DFT results

| Formula | Symmetry | Case | Method | Remark | Result | observed |
|---|---|---|---|---|---|---|
| Zn3InAl intermetallic | P6_3mc, No. 186 | - | r2SCAN | doubtful: the k-mesh, or the interpolation on it, may be too coarse | density of states within about 0.2 eV of the Fermi level 0.333 states/eV per atom | - |
| ZnCd3Te4 | Pmm2 | - | PBEsol | - | theoretical smallest direct gap 0.726 eV | - |
| 2H delafossite YCuO2 | - | - | r2SCAN | - | lattice constant a 3.531 Å; lattice constant c 11.37 Å; density 4.991 g/cm³; mean distance to the nearest neighbour 1.933 Å; shortest distance from O to its first shell of neighbours 1.816 Å; longest distance from O to its first shell of neighbours 1.816 Å | a = 3.522, c = 11.42 Å (powder) |
| zinc sulphide | R3m, No. 160 | - | Stillinger-Weber (force field) | without LO-TO splitting | highest zone-center phonon 474 cm⁻¹ | ZnS (F-43m): highest zone-centre phonon 278 cm⁻¹ (at 16 K, by Raman scattering) |
| GeBi2Se4 | R-3m, No. 166 | P = 1.5 GPa | r²SCAN+rVV10 | - | lowest optical phonon at the zone centre (negative if imaginary) 34.70 cm⁻¹ | - |
| strontium zinc silicide (SrZn4Si3) | P4/mmm, No. 123 | - | PET-OMat-S (machine-learned potential) | without LO-TO splitting | highest zone-center phonon 390 cm⁻¹ | - |
| NiCuAg3 intermetallic | Cm, No. 8 | - | r2SCAN | without LO-TO splitting | highest zone-center phonon 197 cm⁻¹ | - |
| ordered GaTe0.5S0.5 | R3m, No. 160 | - | PBEsol | - | volume 21.2 Å³ per atom | - |
| SrNiAgZn intermetallic | R3m, No. 160 | - | PBEsol | without LO-TO splitting | highest zone-center phonon 215 cm⁻¹ | - |
| ordered SnS0.125Se0.75Te0.125 | Cmmm, No. 65 | - | PBEsol | without LO-TO splitting | highest zone-center phonon 165 cm⁻¹ | - |
| Pb2CdSSe2 | P-3m1, No. 164 | - | r²SCAN+rVV10 | doubtful | electron effective mass 0.24 electron masses | - |
| HfZrGe2 | P4/mmm | - | LDA | - | density of states within about 0.2 eV of the Fermi level 0.242 states/eV per atom; mean Fermi velocity 4.261 10⁵ m/s; shear modulus (Hill average) 53.80 GPa; Young's modulus (Hill average) 141.8 GPa; elastic constant C11 201.1 GPa; elastic constant C12 150.7 GPa | - |
| HfO2 | P42/nmc | +1.5% uniaxial strain along [001] | LDA | - | energy relative to the unstrained cell 2.493 meV/atom; uniaxial stress, positive in tension 4.794 GPa | - |
| calcium osmium ruthenium oxide (CaOsRuO6) | P312, No. 149 | - | LAK | doubtful: it includes the strain energy of another functional's geometry | formation energy -1.68 eV per atom | - |
| Hg3S2Se | Pmn2_1, No. 31 | - | r2SCAN | - | volume 27.2 Å³ per atom | - |
| calcium iron manganese germanide (CaFeMnGe2) | I-4m2, No. 119 | - | LAK | doubtful: it includes the strain energy of another functional's geometry | formation energy -0.23 eV per atom | - |